Calculated properties

crystal  symmetry  functional  remark  result  experiment
monoclinic BiCeK₂S₄  P2/m  r2SCAN+rVV10  -  computed smallest direct band-gap energy Eg,dir 0.78 eV; computed fundamental gap including spin–orbit effects 0.21 eV  -
triclinic W₂FeLi₂O₈  P1̄  hybrid DFT (HSE06)  -  computed smallest direct band-gap energy Eg,dir 2.72 eV; computed fundamental gap including spin–orbit effects 2.63 eV  -
orthorhombic VMg₃O₄  Cmmm  hybrid DFT (HSE06)  -  computed smallest direct band-gap energy Eg,dir 3.25 eV  -
triclinic C₁₆H₁₁Cl₂CuN₃O₂  P1̄  hybrid DFT (HSE06)  -  computed smallest direct band-gap energy Eg,dir 3.29 eV  -
tetragonal lanthanum phosphate  I4₁/a  DFT (r2SCAN)  -  computed smallest direct band-gap energy Eg,dir 5.05 eV  LaPO4 (P21/c): optical gap 8.0 eV (host exciton creation energy near 10 K)
monoclinic Mn₃O₅F  C2/m  hybrid DFT (HSE06)  -  computed smallest direct band-gap energy Eg,dir 0.59 eV  -
rhombohedral TbRbS₂  R3̄m  GW (G₀W₀@r2SCAN)  4f levels left out  computed smallest direct band-gap energy Eg,dir 4.72 eV; Z(VBM) 0.78; Z factor at the conduction band edge 0.81  -
monoclinic AmCrSrBaO₆  C2/c  r2SCAN+U  -  computed smallest direct band-gap energy Eg,dir 0.77 eV; computed fundamental gap including spin–orbit effects 0.66 eV  -